First-principles data

GGA-PBEsol gives YSc2AlN4 (space group Pmmm) a computed smallest valence-to-conduction band gap at the same k-point of 0.251 eV.
HSE gives Hf2ZrS4Te2 (space group P3m1) (remark: doubtful: it includes the strain energy of another functional's geometry) a ΔEf of -1.48 eV/atom.
PET-OMat-S (machine-learned potential) gives Ba4Zn3AgGe4 (space group I-42m) a ΔEf of -0.44 eV/atom.
r²SCAN gives Ge5Si2C (space group Cmm2) (pressure: 4 GPa) (remark: without LO-TO splitting) a highest phonon wavenumber at q = 0 (without LO–TO splitting) of 618 cm^-1.
PET-OMAD-S (machine-learned potential) predicts that YGa2AlAs4 (space group I-42m) has an elastic tensor component C44 of 15.07 GPa, a Voigt-Reuss-Hill Poisson ratio ν_VRH of 0.385, a longitudinal sound velocity vl (polycrystalline) of 4.203 km s⁻¹, a shear sound speed (polycrystalline) of 1.816 km s⁻¹ and a Debye temperature from elastic constants of 208.1 K.
r²SCAN predicts that YZr4O9 (space group P1) (pressure: 2.5 GPa) has a lattice constant a of 5.176 Å, a cell length b of 6.020 Å, a unit cell dimension c of 6.293 Å, a crystal density of 5.870 g cm⁻³, an avg. NN distance rNN of 2.102 Å and a d_min(O–first shell) of 2.032 Å.
GGA-PBEsol gives K3RbCl4 (space group Cmmm) an atomic volume of 31.6 Å^3/atom.
GGA-PBEsol predicts that příbramite (CuSbSe2) (space group Pnma) has a lowest optical phonon frequency at Γ (imaginary shown as negative) of 21.70 cm^-1.
r²SCAN gives Na2SnGeCl6 (space group R3) (remark: doubtful: two programs disagree under PBEsol) a unit cell dimension c of 19.66 Å.
r²SCAN gives AuGeAs2 (space group C2/m) (pressure: 10 GPa) an atomic volume of 18.1 Å^3/atom.
GGA-PBEsol predicts that GaScGe2O7 (space group C2) has an atomic volume of 11.8 Å^3/atom.
GGA-PBEsol predicts that FrZnI3 (space group P63/mmc) has an elastic tensor component C44 of 1.02 GPa, a frequency of the highest optical mode at Γ in the computed cell of 154.9 cm^-1 and a Voigt-Reuss-Hill Poisson ratio ν_VRH of 0.353.
DFT-LDA gives LiZn2AlSe4 (space group I-4) a CBM effective mass of 0.16 mₑ.
mBEEF gives Hf2VTiN4 (space group Pmm2) (keeping the Hf2ZrTiN4 lattice) (remark: doubtful) a magnetization M of 0.21 μ_B/atom.
SCAN gives Ga5PAs4 (space group I-4m2) (+1.6% biaxial strain in the (001) plane) a computed band gap of 0.64 eV. When unstrained Ga5PAs4 (alloy, F-43m) is measured, the band gap is 1.62 eV (300 K).
HSE predicts that PdNiAgIn2 (space group P3m1) has a lowest optical phonon frequency at Γ (imaginary shown as negative) of 88.93 cm^-1.